Calculated properties

WNi3O6 (No. 146) was studied in r2SCAN+U, where its mass density equals 7.33 g/cc.
Within r2SCAN+rVV10, V4SbTe3 (No. 194) is found to have a calculated electronic band gap of 0.00 eV.
Within DFT-r2SCAN, CrNb5C5 (No. 8) is found to have a K_0 of 237 GPa.
VSr2O4F (No. 14) was studied in DFT-r2SCAN, where its cell volume per atom equals 17.0 Å^3/atom.
Within r2SCAN+U, MnCoZn2O4 (No. 7) is found to have a ΔE_f of -1.65 eV atom⁻¹.
SnZnCaN2 (No. 61) was studied in DFT-r2SCAN, where its magnetization M equals 0.00 μ_B/atom.
Within r2SCAN+rVV10, MgCoCuZn2As3 (R3m) is found to have a mass density of 6.06 g/cc, an energy relative to the most stable decomposition products of 141 meV per atom, a cohesive energy of the solid of 3.14 eV atom⁻¹ and a D(E_F) of 0.22 per eV per atom.
MoNiO3 (No. 1) was studied in r2SCAN+U, where its mass density equals 6.00 g/cc and its energy relative to the most stable decomposition products equals 139 meV per atom.
MoKO2 (No. 166) was studied in DFT-HSE06, where its calculated electronic band gap equals 2.96 eV.
MgF2 (No. 64) was studied in DFT-r2SCAN, where its cell volume per atom equals 12.1 Å^3/atom. In the lab, MgF2 (P42/mnm) shows a volume of 10.73 Å³/atom (diffraction).
CuN3 (No. 141) was studied in r2SCAN+rVV10, where its mass density equals 3.85 g/cc, its energy relative to the most stable decomposition products equals 598 meV per atom and its cohesive energy of the solid equals 4.07 eV atom⁻¹. When CuN3 (I41/a) is measured, the density is 3.26 g/cm³ (293 K).
Pt2CrO7 (P-1) was studied in r2SCAN+rVV10, where its cell volume per atom equals 10.7 Å^3/atom.